BaSrMgIn [F-43m] / vdW-DF-cx / calculated energy band gap 0.00 eV
ordered GaP₀.₂₅As₀.₇₅ [Pm] / GGA-PBEsol / calculated energy band gap 0.69 eV; vs measured: GaP0.25As0.75 (alloy, F-43m): band gap = 1.72 eV (film, photoluminescence)
NbNi2 [Immm], +3.6% biaxial strain in the (001) plane, other dimensions held / HSE / calculated energy band gap 0.00 eV
KYIn₂Cl₆ [R3] / HSE / calculated energy band gap 4.68 eV
WMo₂ [P1̄] / GGA-PBEsol / calculated energy band gap 0.00 eV
MgCdZnS₃ [P3m1], -2.4% biaxial strain parallel to (0001) / rVV10 / calculated energy band gap 1.54 eV
Cu4TiS4 [I-42m] / GGA-PBEsol / calculated energy band gap 1.39 eV
WV₂C₂ [R3̄m], fixed TiV₂C₂ cell / optB86b-vdW / calculated energy band gap 0.00 eV